Calculated properties

With linear response in r²SCAN, we obtain for antiperovskite Sc₃InN an electron-phonon interaction constant λ of 0.17.
With HSE06, we obtain for AlWO4 [C2/m] a ΔHf of -2.52 eV/atom.
Calculations on orthorhombic Hf1 O12 S4 Zr7 [P222₁, orthorhombic] with r2SCAN yield a total magnetic moment per atom of 0.00 μB per atom.
With a learned potential, on a structure that the potential relaxed and DFT didn't, we obtain for orthorhombic Ge1 Pt1 [Cmcm, orthorhombic] a volume after relaxation with a machine-learning interatomic potential instead of DFT of 16.52 Å3/atom, a MLIP formation energy (MLIP-relaxed structure, no DFT relaxation) of -0.178 eV/atom and an energy relative to competing phases from a machine-learning potential, on a geometry optimized with the potential but not with DFT of 292 meV atom⁻¹. In the lab, Ge1 Pt1 (Pnma) shows a volume of 16.14 Å³/atom (diffraction). In the lab, Ge1 Pt1 (Pnma) shows a formation enthalpy of -91 kJ/mol (by direct synthesis calorimetry).
Calculations on YNbO4 [I41/amd] with HSE06 yield a computed direct gap Eg^dir of 5.77 eV, a ρ of 4.69 g/cc and a ΔE vs. competing phases of 98 meV atom⁻¹. In experiments on YNbO4 (C2/c), the band gap is 4.1 eV. In experiments on YNbO4 (β-fergusonite, C2/c), the density is 5.57 g/cm³ (calculated from cell).
Calculations on trigonal Ni5 O15 Sr6 [P321, trigonal] with r²SCAN+U yield a r2SCAN+U BTE phonon MFP at 50% thermal conductivity accumulation at 300 K of 18.8 nm and a four-phonon contribution to the total scattering rate of heat-carrying phonons at 300 K (BTE, r2SCAN+U) of 13.2 %.
Calculations on rhombohedral Bi6 Mo1 O12 [R3̄, rhombohedral] (temperature: 900, bands: hse06, carriers: electrons, doping: 19) with strained cells' stresses (r²SCAN) yield an AMSET input longitudinal modulus of 105 GPa.
With r2SCAN, we obtain for NaSrCa2Nb4O12 [Pmmn] a minimum ħω_p over polarizations of 3.94 eV, a middle principal plasma frequency normalised by the highest of 0.98, a solar absorptance αs (flat surface) of 45 %, a light transmittance τv of a layer of thickness 10 nm under daylight illumination of 98 %, a plasmonic figure of merit −ε′/ε″ at 633 nm of 0.67 and a power reflection coefficient at 633 nm of 38 %.
With r2SCAN, we obtain for C54 TiSi₂ (3 1 1) a work function Φ of 4.14 eV. In experiments on TiSi2 (Fddd), the work function is 4 eV (approximate mid-value of reported values).
Calculations on orthorhombic O20 Sn7 Ti3 [Cmmm, orthorhombic] with r²SCAN, of the electrons alone, at long wavelengths yield a birefringence Δn of 0.146 and an index of refraction of 2.190.
Calculations on tetragonal Cu1 Hf1 [P4/nmm, tetragonal] with r²SCAN, quasi-harmonic to first order yield a r²SCAN orientation-averaged coefficient of linear thermal expansion at 300 K of 9.6 10⁻⁶/K, a mean αL (r²SCAN, 300–1000 K) of 10.0 10⁻⁶/K, a Grüneisen γ (300 K, r²SCAN) of 1.59 and a r2SCAN thermal pressure coefficient at 300 K of 3.86 MPa/K.
With r²SCAN+rVV10, we obtain for orthorhombic Mg2 S4 Sn1 [Cmmm, orthorhombic] a ρ of 3.48 g/cc, a ΔE vs. competing phases of -4 meV atom⁻¹ and an atomisation energy per atom of 3.95 eV/atom. When Mg2 S4 Sn1 (orthorhombic, Pnma) is measured, the density is 3.237 g/cm³ (single crystal, calculated from X-ray cell).
Calculations on orthorhombic Cu1 Sb1 Te1 [Pnma, orthorhombic] with r2SCAN yield a volume of 28.4 Å3/atom.
With HSE06, we obtain for orthorhombic O5 Pt2 Zn1 [Pmn2₁, orthorhombic] a computed band gap of 1.91 eV.
With r2SCAN, we obtain for VOF4 [P21/m] a ρ of 2.77 g/cc, a ΔE vs. competing phases of 83 meV atom⁻¹ and an atomisation energy per atom of 4.41 eV/atom.
Calculations on trigonal O3 Ti1 V2 (101̄0) [P3̄m1, trigonal] with r2SCAN yield a surface energy per unit area of 1.36 J/m².